DFT results

HfIr₄Mg₃ [P4/mmm] was studied in r²SCAN, where its formation energy from the elements equals -0.6 eV atom⁻¹. CaFe2O4-type O₄SrY₂ was studied in Slack's formula on r2SCAN's elastic constants, where its lattice thermal conductivity estimated with the Slack equation at room temperature equals 6.1 W/m·K. Experimentally, O4SrY2 (Pnma) has a thermal conductivity of 7.6 W/(m K) (polycrystal, 300 K, 98.8% dense, laser flash). Within r²SCAN, AlF₄K [P2₁/m] is found to have a cell volume per atom of 14 Å³ per atom. As measured, AlF4K (P21/m) has a volume of 13.58 Å³/atom (diffraction). The (010) surface of ScTi3N4 [Cmmm] was studied in r²SCAN, where its surface energy γ equals 1.4 J/m^2. Fe₂NiO₄ [P4₁22] (temperature: 300) was studied in Boltzmann equation in the hybrid HSE06, where its avg. phonon linewidth/frequency (300 K, BTE, HSE06) equals 1.42 % and its wave-like tunneling fraction of κL at room temperature from the Boltzmann transport equation with HSE06 equals 2.82 %. DyO₄Ta [P2/c] was studied in r2SCAN0 (remark: 4f moments left out), where its magnetization M equals 0.0 Bohr magnetons per atom. Within r²SCAN, KSbZn [P6̄m2] is found to have a formation energy from the elements of -0.5 eV atom⁻¹. Within r²SCAN, La₄OPb₂ [I4/mmm] is found to have a crystallographic density Dx of 7.67 g/cm³, an E_compound − E_competing phases of 37 meV per atom, a cohesive energy (E_coh) of 4.88 eV atom⁻¹ and an electronic density of states at the Fermi level N(EF) of 0.44 per eV per atom. Within r²SCAN, Li₂O₃Zr [C2/m] is found to have a bulk modulus B0 of 98 GPa. V3Sb [Pm-3m] was studied in r²SCAN, where its magnetization M equals 0.0 Bohr magnetons per atom. NbPdTi₂ [Fm3̄m] was studied in r²SCAN (remark: the magnetic order is undecided), where its max. atomic moment equals 0.11 Bohr magnetons, its saturation magnetisation μ_0M_s equals 0.03 T, its modulus of the electron spin polarization P(EF) equals 15 % and its energy by which FM order is favored over the best competing order equals 1 meV per magnetic atom. matlockite-type ClGdO was studied in r²SCAN, where its max. atomic moment equals 6.86 Bohr magnetons, its saturation magnetisation μ_0M_s equals 0.00 T and its energy by which FM order is favored over the best competing order equals -4 meV per magnetic atom. Bi₂NiO₆ [P4₂/mnm] (temperature: 300, mass of: O, mass: 64.0) was studied in Boltzmann equation in r2SCAN+U, with O's mass set to 64, where its average frequency-normalised phonon broadening at room temperature from Boltzmann transport in r2SCAN+U with a modified mass for one element equals 1.30 %, its relative coherence contribution to the lattice thermal conductivity at room temperature (BTE, r2SCAN+U, mass of one element modified) equals 5.00 %, its four-phonon scattering fraction for heat-carrying phonons at room temperature (BTE, r2SCAN+U, one element's mass changed) equals 16.0 % and its mean free path above which phonons carry half of the heat at room temperature (Boltzmann transport equation, r²SCAN+U, altered mass for one element) equals 24.7 nm. Ca₂O₇V₂ [P1̄] was studied in r²SCAN, where its cell volume per atom equals 13 Å³ per atom. AgBe₂GaSe₄(1 0 2) [I4̄2m] was studied in r²SCAN, where its ionization potential (IP) equals 5.7 eV. Pt₂Si(1 1 2) [I4/mmm] was studied in r²SCAN, where its surface energy γ equals 1.5 J/m^2.